Calculated properties

| Formula | Space group | System | Functional | Remark | Theoretical band gap [eV] | measured |
|---|---|---|---|---|---|---|
| YBiSc2O6 | P-3m1 | 1 + 1 superlattice | HSE06 | - | 2.42 | - |
| niobium diselenide (NbSe2) | - | two-dimensional crystal, double layer, interlayer rotation 180°, Se–Se eclipsed across the interface | r2SCAN | - | 0.00 | - |
| NbSSe | - | two-dimensional crystal, double layer, interlayer rotation 180°, Se at the S top site | r2SCAN | - | 0.00 | - |
| Cu2ZnSnSe2S2 | C2 | 1/1 SL | MS2 | doubtful: the gap is so narrow that the bands may be crossed or inverted | 0.12 | - |
| Sc2SeTe2 | - | sheet, two layers, parallel, Te over Se | HSE03 | - | 0.97 | - |
| Ga3AlAs4 | Amm2 | - | HSE06@PBE | - | 1.48 | Ga0.75Al0.25As (alloy, F-43m): band gap = 1.81 eV (film, 300 K, direct, reflectivity) |
| CsKSn2I6 | P4/mmm | 1 + 1 superlattice | HSE06@PBE | - | 0.93 | - |
| YGaSc4N6 | P2/m | 1/1 SL | HSE06 | - | 1.37 | - |
| tantalum monocarbide (TaC) | P63mc | - | SCAN | - | 0.00 | - |
| CdZnO2 | P3m1 | - | PBE+D3 | doubtful: so small a gap may close between the k-points | 0.09 | - |
| InScGaAlO6 | R3 | 1/1 SL | HSE06 | - | 5.17 | - |
| TiAu | P-6m2 | 1/1 SL | r2SCAN | - | 0.00 | - |
| CaAl2Si2-type BaCd2As2 | - | - | PBE0@PBE | - | 1.42 | band gap = 0.73 eV (powder, photoluminescence) |
| GaBNAs | P3m1 | - | HSE06 | - | 0.39 | - |
| GaAl2PAs2 | Imm2 | - | PBE0@PBE | - | 2.79 | - |
| NaLiTaNbO6 | R3 | 2 + 2 superlattice | PBE | - | 3.22 | - |
| BaAs2 | P6/mmm | - | PBE | - | 0.00 | - |
| Al2GaP2As | Imm2 | - | HSE06@PBE | - | 2.14 | - |
| CuAu-ordered Ga2PAs | - | - | r2SCAN | - | 1.56 | GaP0.5As0.5 (alloy, F-43m): band gap = 2.05 eV |
| GaSe | - | sheet, two layers, turned 180°, Se over Ga | HSE06@PBE | - | 2.23 | - |
| tausonite (strontium titanium oxide) | - | - | GW (G0W0 from PBE) | - | 3.36 | band gap = 3.3 eV (perovskite) |
| BaP2 | P6/mmm | - | PBE+SOC | - | 0.00 | - |
| TaVNbCN2 | Amm2 | 2 + 2 superlattice | r2SCAN | - | 0.00 | - |
| In2AlGaN4 | P2221 | 2/2 SL | LDA | - | 0.96 | - |